Computed values

We ran PET-MAD-S 1.6 (machine-learned potential) on trigonal ScBN₂ [P3m1] (remark: without LO-TO splitting) and found that its maximum zone-center phonon frequency (no LO-TO splitting) is 1113 1/cm.
When MgZn2Te3 [Imm2] is calculated with LDA (remark: without LO-TO splitting), the maximum zone-center phonon frequency (no LO-TO splitting) is 268 1/cm.
Measurements on GaN (P63mc) find a volume of 11.52 Å³/atom (diffraction). We ran revPBE on beta-GaN and found that its volume is 12.3 Å^3/atom.
We ran GGA-PBE on orthorhombic Sn₂SrCaO₆ [Pmm2] and found that its electron band mass is 0.20 m_0.
We ran HSE on a sheet of HgZnI4 and found that its electron affinity (EA) is 4.02 eV.
When monoclinic Sn₂Cu₂AgPd₃ [Pm] (ε_biax = +1.6% in the (001) plane, all other strains zero) is calculated with GGA-PBE, the mean nearest-neighbour (NN) spacing is 2.753 Å, the smallest first-neighbour distance of copper is 2.731 Å and the maximum first-shell Cu–neighbour separation r_max is 3.358 Å.
We ran RPBE on monoclinic Sn₃Ge₂SiN₈ [Pm] (-0.75% [100] uniaxial strain) and found that its computed E_gap is 0.96 eV.
Experimentally, unstrained Rb2S (Fm-3m) has a volume of 37.31 Å³/atom (diffraction). We ran MACE-MPA-0 (machine-learned potential) on cubic Rb₂S (under biaxial strain of -2% in the (001) plane) and found that its volume is 38.8 Å^3/atom.